DFT results

Within EAM (force field), purple gold (AuAl$_2$) (+1% biaxial strain in the (001) plane) is found to have an average volume per atom of 19.7 Å3/atom. Experimentally, unstrained AuAl2 (Fm-3m) has a volume of 18.00 Å³/atom (diffraction).